ZrSiO4 (space group I41/amd), at 10 GPa | PBE | volume 11 Å^3/atom; vs experiment: ZrSiO4 (I41/amd) at ambient pressure: volume = 10.94 Å³/atom (diffraction)
Ta$_{2}$ZrC$_{3}$ (space group P-3m1) | PET-OMat-S (machine-learned potential) | formation enthalpy -0.8 eV per atom